| Formula | Space group | System | expt. | Theory | Calculated minimum direct band gap [eV] |
|---|---|---|---|---|---|
| beta-BiKS2 | - | (11-20) face, 12.3 Å thick film | bulk BiKS2 (alloy, Fm-3m): band gap 1.23 eV (diffuse reflectance) | RPBE | 1.832 |
| Cd2MgS4Zn | #156 | - | - | DFT-HSE06 | 2.686 |
| antifluorite Mg2Ge | Fm-3m | (111) surface, 11.1 Å film | bulk Mg2Ge (fluorite, Fm-3m): smallest direct gap 1.6 eV (Γ15 to Γ1 transition, from optical spectra) | rSCAN | 1.181 |
| Ge3Si | #186 | (10-10) face, 6.9 Å thick hydrogen-passivated film | - | DFT-HSE06 | 1.850 |